CoAuSn$_{2}$ (space group No. 164) by WC → density of states N(E) averaged over approximately E$_{F}$ ± 0.2 eV 0.569 states/eV per atom, average Fermi velocity 6.171 10⁵ m/s
HfTiSe$_{2}$Te$_{2}$ (space group No. 156), at a pressure of 1.5 GPa by LDA → density of states N(E) averaged over approximately E$_{F}$ ± 0.2 eV 0.349 states/eV per atom
CsMg$_{2}$Cu$_{2}$As$_{3}$ (space group No. 47) by HSE06 → density of states N(E) averaged over approximately E$_{F}$ ± 0.2 eV 0.314 states/eV per atom
Mn4SnC2As (space group P-6m2), on the lattice of Mn4GeC2As by HSE06 → density of states N(E) averaged over approximately E$_{F}$ ± 0.2 eV 0.398 states/eV per atom, degree of spin polarisation around E$_{F}$ 10.37 %, largest local spin magnetic moment μ$_{spin}$ 3.622 μB
Sc$_{3}$Ga (space group No. 194) by rMS-RPBEl → density of states N(E) averaged over approximately E$_{F}$ ± 0.2 eV 1.670 states/eV per atom
Co2Ga2Ge (space group P-3m1), +2% biaxial strain in the (0001) plane by r²SCAN+rVV10 → density of states N(E) averaged over approximately E$_{F}$ ± 0.2 eV 0.685 states/eV per atom
La$_{2}$Zn$_{5}$Al$_{3}$ (space group No. 115), at a pressure of 1.5 GPa by optB88-vdW (remark: doubtful) → density of states N(E) averaged over approximately E$_{F}$ ± 0.2 eV 0.398 states/eV per atom
AuSnBi (space group No. 107), lattice fixed to that of AgSnBi by LDA (remark: doubtful) → density of states N(E) averaged over approximately E$_{F}$ ± 0.2 eV 0.494 states/eV per atom, average Fermi velocity 7.548 10⁵ m/s
SrSiS$_{3}$ (space group No. 221) by HSE06 → density of states N(E) averaged over approximately E$_{F}$ ± 0.2 eV 0.271 states/eV per atom
tetragonal TaRu by TPSS → density of states N(E) averaged over approximately E$_{F}$ ± 0.2 eV 1.001 states/eV per atom, average Fermi velocity 4.854 10⁵ m/s
W$_{2}$Pt$_{4}$Ni$_{3}$ (space group No. 12) by PBEsol → density of states N(E) averaged over approximately E$_{F}$ ± 0.2 eV 0.465 states/eV per atom, shear modulus (VRH average) 124.1 GPa, Young's modulus E in the Hill approximation 326.2 GPa, polycrystalline Poisson's ratio ν (Hill average) 0.315, longitudinal sound speed in the polycrystalline material 5.041 km s⁻¹, v$_{t}$ (polycrystal) 2.621 km s⁻¹
Ni$_{3}$In$_{2}$Se$_{2}$ (space group No. 166) by TPSS → density of states N(E) averaged over approximately E$_{F}$ ± 0.2 eV 0.538 states/eV per atom
PtAgBr6 (space group C2/m) by r²SCAN+D3(BJ) → density of states N(E) averaged over approximately E$_{F}$ ± 0.2 eV 0.399 states/eV per atom
KAgCl3 (space group R-3c), +0.8% biaxial strain in the (0001) plane by LDA → density of states N(E) averaged over approximately E$_{F}$ ± 0.2 eV 0.291 states/eV per atom, energy relative to the unstrained structure 0.484 meV atom⁻¹, mean biaxial stress (tension positive) 0.417 GPa
CuNiO$_{2}$ (space group No. 98), +1% (100) biaxial strain by PBEsol → density of states N(E) averaged over approximately E$_{F}$ ± 0.2 eV 0.673 states/eV per atom, energy relative to the unstrained structure 1.292 meV atom⁻¹, mean biaxial stress (tension positive) 2.039 GPa
Ni$_{3}$Sb (space group No. 194), at a pressure of 5 GPa by HSE06 → density of states N(E) averaged over approximately E$_{F}$ ± 0.2 eV 0.491 states/eV per atom
Ta$_{2}$Se$_{3}$ (space group No. 11), -1.5% (100) biaxial strain by MS-PBEl → density of states N(E) averaged over approximately E$_{F}$ ± 0.2 eV 0.377 states/eV per atom
Ge$_{2}$PbC$_{2}$ (space group No. 12) by SOGGA (remark: doubtful: the k-mesh, or the interpolation on it, may be too coarse) → density of states N(E) averaged over approximately E$_{F}$ ± 0.2 eV 0.320 states/eV per atom
Au$_{3}$AgIn$_{2}$ (space group No. 156) by LDA → density of states N(E) averaged over approximately E$_{F}$ ± 0.2 eV 0.322 states/eV per atom
CsRb3Cu2Sn2 (space group Pm), -0.5% biaxial strain in the (010) plane by PBEsol → density of states N(E) averaged over approximately E$_{F}$ ± 0.2 eV 0.700 states/eV per atom, energy relative to the unstrained structure 0.218 meV atom⁻¹, mean biaxial stress (tension positive) -0.143 GPa
FeAlSn (space group No. 107) by r²SCAN+SOC → density of states N(E) averaged over approximately E$_{F}$ ± 0.2 eV 0.165 states/eV per atom, largest local spin magnetic moment μ$_{spin}$ 1.397 μB, maximum on-site orbital magnetic moment (absolute value) 0.031 μB
DyCu2Si2 (space group I4/mmm), +1% uniaxial strain along [001] by PBEsol+SOC (remark: doubtful: the cells may be in different spin or electronic states, so their differences needn't come from the stated change) → density of states N(E) averaged over approximately E$_{F}$ ± 0.2 eV 1.575 states/eV per atom, maximum on-site orbital magnetic moment (absolute value) 2.758 μB
MoNb$_{2}$AlC$_{3}$ (space group No. 160) by LDA → density of states N(E) averaged over approximately E$_{F}$ ± 0.2 eV 0.333 states/eV per atom
Pd2AuTe6 (space group P-31m), +2.4% biaxial strain in the (0001) plane, other dimensions held by PBEsol → density of states N(E) averaged over approximately E$_{F}$ ± 0.2 eV 0.535 states/eV per atom, energy relative to the unstrained structure 15.12 meV atom⁻¹, mean biaxial stress (tension positive) 3.917 GPa
CoRuP$_{2}$ (space group No. 11), +1% uniaxial deformation along [010] by PBEsol → density of states N(E) averaged over approximately E$_{F}$ ± 0.2 eV 0.360 states/eV per atom
Sr$_{2}$CaGa$_{2}$As$_{4}$ (space group No. 12), -1.2% (001) biaxial strain by PBEsol → density of states N(E) averaged over approximately E$_{F}$ ± 0.2 eV 0.101 states/eV per atom, energy relative to the unstrained structure 2.021 meV atom⁻¹, mean biaxial stress (tension positive) -1.059 GPa
Ca2Pd3AgGa4 (space group P-4m2), +0.5% biaxial strain in the (001) plane by PBEsol → density of states N(E) averaged over approximately E$_{F}$ ± 0.2 eV 0.509 states/eV per atom, mean biaxial stress (tension positive) 0.277 GPa
Li$_{2}$RhGa (space group No. 216), +1.2% (001) biaxial strain by HSE12s → density of states N(E) averaged over approximately E$_{F}$ ± 0.2 eV 0.277 states/eV per atom, average Fermi velocity 9.290 10⁵ m/s, energy relative to the unstrained structure -0.020 meV atom⁻¹, mean biaxial stress (tension positive) 0.581 GPa
MnCoSi (space group No. 189) by LDA (VWN) → density of states N(E) averaged over approximately E$_{F}$ ± 0.2 eV 0.849 states/eV per atom, degree of spin polarisation around E$_{F}$ -16.33 %, largest local spin magnetic moment μ$_{spin}$ 2.560 μB [measured: MnCoSi (Pnma): ordered moment = 2.2 μB (for Mn, roughly, in the non-collinear state)]
Ca2PtSn (space group Cmc21) by LDA → density of states N(E) averaged over approximately E$_{F}$ ± 0.2 eV 0.310 states/eV per atom
TaTi$_{2}$S$_{2}$Se$_{4}$ (space group No. 8) by rVV10 → density of states N(E) averaged over approximately E$_{F}$ ± 0.2 eV 0.480 states/eV per atom, shear modulus (VRH average) 25.64 GPa, Young's modulus E in the Hill approximation 63.45 GPa, polycrystalline Poisson's ratio ν (Hill average) 0.237
Pd$_{7}$Ge (space group No. 225) by r²SCAN+rVV10 → density of states N(E) averaged over approximately E$_{F}$ ± 0.2 eV 1.225 states/eV per atom